Computed values

tenorite (CuO) / optB86b-vdW / formation enthalpy -0.69 eV atom⁻¹ [experiment: formation enthalpy -37.6 kcal/mol (tenorite, 298 K)]
zircon-type LuPO4 [I41/amd] / r²SCAN+D4 / formation enthalpy -3.31 eV atom⁻¹ [experiment: formation enthalpy -1956 kJ/mol, or -3.378 eV/atom (powder, 298.15 K, oxide-melt solution calorimetry)]
Cu3Au-type Pd3Pb / MACE-MPA-0 (a learned potential that was trained on PBE), at its own relaxed structure and not DFT's / formation enthalpy -0.29 eV atom⁻¹ [experiment: formation enthalpy -118.4 kJ/mol (high-temperature direct synthesis calorimetry)]
B2 PdAl [Pm-3m] / PBEsol / formation enthalpy -0.90 eV atom⁻¹ [experiment: PdAl (phase not stated): formation enthalpy -185 kJ/mol, or -0.958 eV/atom]